{"formula": "GaCdSbSe", "sg": "R3m, rhombohedral", "xc": "PET-OMat-S (machine-learned potential)", "elastic constant C44 [GPa]": 17.84, "Poisson's ratio (Hill average)": 0.295, "longitudinal speed of sound in a polycrystal [km/s]": 3.617, "transverse speed of sound in a polycrystal [km/s]": 1.951, "elastic Debye temperature [K]": 208.6}
{"formula": "TaTi5", "sg": "P-62m, hexagonal", "xc": "PET-OMAD-S (machine-learned potential)", "elastic constant C44 [GPa]": 44.48, "Poisson's ratio (Hill average)": 0.311, "longitudinal speed of sound in a polycrystal [km/s]": 5.326, "transverse speed of sound in a polycrystal [km/s]": 2.792, "elastic Debye temperature [K]": 362.3}
{"formula": "NiPdScCd", "sg": "F-43m, cubic", "xc": "r²SCAN", "elastic constant C44 [GPa]": 58.85, "Poisson's ratio (Hill average)": 0.403}
{"formula": "FeS", "sg": "P63/mmc", "xc": "SevenNet-0 (machine-learned potential)", "elastic constant C44 [GPa]": 59.63, "Poisson's ratio (Hill average)": 0.301, "longitudinal speed of sound in a polycrystal [km/s]": 4.875, "transverse speed of sound in a polycrystal [km/s]": 2.601, "elastic Debye temperature [K]": 372.8, "experiment": "FeS (tetragonal anti-PbO type, P4/nmm): Debye temperature 257 K (single crystal, calorimetric, relaxation calorimetry)"}
{"formula": "FeBaSeO6", "sg": "P312, trigonal", "case": "cell parameters taken from BaFeTeO6", "xc": "PET-OMat-S+D3(BJ) (machine-learned potential)", "elastic constant C44 [GPa]": 30.55, "Poisson's ratio (Hill average)": 0.289, "longitudinal speed of sound in a polycrystal [km/s]": 5.029, "transverse speed of sound in a polycrystal [km/s]": 2.741, "elastic Debye temperature [K]": 367.4}
{"formula": "GaZnHf4N2", "sg": "P-6m2, hexagonal", "xc": "PET-OMAD-S (machine-learned potential)", "elastic constant C44 [GPa]": 91.40, "Poisson's ratio (Hill average)": 0.272, "longitudinal speed of sound in a polycrystal [km/s]": 4.633, "transverse speed of sound in a polycrystal [km/s]": 2.593, "elastic Debye temperature [K]": 347.3}
{"formula": "CuCoTi2", "sg": "I4/mmm, tetragonal", "xc": "r²SCAN", "remark": "doubtful", "elastic constant C44 [GPa]": 87.61, "Poisson's ratio (Hill average)": 0.307, "longitudinal speed of sound in a polycrystal [km/s]": 5.727, "transverse speed of sound in a polycrystal [km/s]": 3.022, "elastic Debye temperature [K]": 420.0}
{"formula": "Ge2SeTe", "sg": "P4/mmm, tetragonal", "xc": "PBEsol", "elastic constant C44 [GPa]": 21.31, "Poisson's ratio (Hill average)": 0.200, "longitudinal speed of sound in a polycrystal [km/s]": 4.159, "transverse speed of sound in a polycrystal [km/s]": 2.546, "elastic Debye temperature [K]": 288.1}